Task: estimate the DFT-r2SCAN result for Pd2GeSi [Pmc2_1, #26].
Answer: heat of formation -0.5 eV per atom

Q: What does DFT-PBEsol give for HfTiPdZn [P4/mmm, #123] (2 + 2 superlattice)?
A: The calculated density is 10.15 g/cc, the average nearest-neighbor distance ⟨dNN⟩ is 2.745 Å, the lattice constant a is 3.254 Å, the c is 12.30 Å, the mean bond length at the Ti site for 14-fold coordination is 2.900 Å and the mean bond length at the Hf site for 14-fold coordination is 3.003 Å.

Q: What does DFT-PBE give for AgCuNiSn [Pm, #6] (2 + 2 superlattice)?
A: The volume per atom is 16 A^3/atom.

Task: estimate the PBE+D3(BJ) result for RbLiSe [P4/nmm, #129] (remark: doubtful: it includes the strain energy of another functional's geometry).
Answer: heat of formation -1.2 eV per atom

Task: estimate the DFT (LDA) result for Pt2NiPdSi2 [P-4m2] (1 + 1 superlattice).
Answer: volume per atom 14 A^3/atom

Q: What does DFT (LDA) give for a 2D sheet of SnS2?
A: The conduction band minimum below the vacuum level is 5.4 eV.

Task: estimate the DFT (LDA) result for Co2AuZn [C2/m].
Answer: electronic DOS in a window of about ±0.4 eV centered on the Fermi energy 1.125 states/eV per atom, degree of spin polarisation around EF -58.10 % and largest local spin magnetic moment μ_spin 1.356 Bohr magnetons

Task: estimate the PET-MAD-S 1.6 (machine-learned potential) result for Li2Al3Ag3 [Pmmm, #47] (1 + 1 superlattice).
Answer: volume per atom 16 A^3/atom

Q: What does PBE+D3(BJ) give for a sheet of SnSe2 (two layers, parallel, Se over Sn)?
A: The lattice constant a is 3.829 Å, the average nearest-neighbor distance ⟨dNN⟩ is 2.728 Å, the vertical height h between the lowest and highest atoms is 9.437 Å and the center-to-center interlayer distance is 6.240 Å.

Q: What does DFT-PBE give for YScO3 [P6_3/mmc, #194]?
A: The volume per atom is 14 A^3/atom.

Q: What does PET-OMat-S (machine-learned potential) give for Cd2Hg2S3Se [Amm2, #38] (1 + 1 superlattice)?
A: The heat of formation is -0.4 eV per atom.

Task: estimate the PET-OMat-S (machine-learned potential) result for Al2SbAs [Pca2_1, #29] (2 + 2 superlattice).
Answer: volume per atom 27 A^3/atom

Task: estimate the PBE+D3(BJ) result for a 2D sheet of Al2SeS (two layers, turned 180°, Se over S) (remark: doubtful).
Answer: ionization potential 5.9 eV

Task: estimate the PBE+D3(BJ) result for a 2D sheet of ZrS2 (two layers, parallel, S over Zr).
Answer: ionization potential 6.4 eV

Task: estimate the PET-MAD-S 1.6+D3(BJ) (machine-learned potential) result for AlAsS2Se2 [P-4, #81].
Answer: elastic constant C44 8.56 GPa and highest zone-center phonon frequency of the computed cell 482.2 cm-1

Task: estimate the DFT-r2SCAN result for FeB [Pnma, #62].
Answer: electronic DOS in a window of about ±0.4 eV centered on the Fermi energy 0.479 states/eV per atom, degree of spin polarisation around EF -42.23 % and largest local spin magnetic moment μ_spin 2.185 Bohr magnetons
When FeB (Pnma) is measured, the ordered moment is 1.1 μB (for Fe, 4 K, magnetisation).